Computed values

At the DFT-PBEsol level, the (001) face of B20 manganese monosilicide (4.5 Å thick layer) shows a net magnetization of 1.11 μB/atom.

At the optB88-vdW level, the (101̄0) face of CoNi in R3̄m, #166 (4.9 Å thick layer) shows a net magnetization of 1.26 μB/atom.

At the DFT-PBE level, the (001) face of Li₂MnCoAs₂ in P4̄m2, #115 (6.2 Å thick layer) (remark: doubtful) shows a net magnetization of 0.22 μB/atom.

According to DFT-PBEsol, the (100) face of tetragonal rutile vanadium dioxide (6.8 Å thick layer) has a net magnetization of 0.33 μB/atom.

According to DFT-PBEsol, trirutile cobalt tantalate has a net magnetization of 0.33 μB/atom.

At the DFT-r2SCAN level, the (101) surface of L10 NiPt in P4/mmm (13.0 Å film) shows a net magnetization of 0.70 μB/atom.

At the DFT-PBE level, the (101̄0) face of CrGeTe₂ in P3̄m1, #164 (7.2 Å thick layer) shows a net magnetization of 0.99 μB/atom.

According to PBE+rVV10L, a (111) thin film of cobalt (≈8 Å thick, Co → Ni substitution at the outermost Co sites) has a net magnetization of 1.17 μB/atom.

At the DFT-PBEsol level, a (111) thin film of CuNi₃ (≈8 Å thick, Cu → Pt substitution at the outermost Cu sites) shows a net magnetization of 0.45 μB/atom.

According to DFT (LDA), a (111) thin film of chromium (≈11 Å thick, Cr → Co substitution at the outermost Cr sites) has a net magnetization of 0.00 μB/atom.

In the lab, CeRuPO (P4/nmm) shows a saturation moment per atom of 0.1075 μB (tetragonal ZrCuSiAs type, single crystal, along c, 2 K, SQUID magnetization). At the DFT-PBEsol level, CeRuPO in P4/nmm, #129 shows a net magnetization of 0.14 μB/atom.

According to DFT (LDA), a sheet of VSnS4 has a net magnetization of 0.08 μB/atom.

Measurements on CrTe2 (P-3m1) find a saturation moment per atom of 0.5667 μB. According to DFT (LDA), 1T-chromium ditelluride has a net magnetization of 0.81 μB/atom.

At the DFT-PBEsol level, VMnP in P4/nmm, #129 shows a net magnetization of 0.34 μB/atom.

According to DFT-PBEsol, SrCaHfRuO₆ in I4̄, #82 has a net magnetization of 0.20 μB/atom.

According to optB88-vdW, an ultrathin sheet of molysite (ferric chloride) (2-layer) (remark: not the ground state) has a net magnetization of 1.25 μB/atom.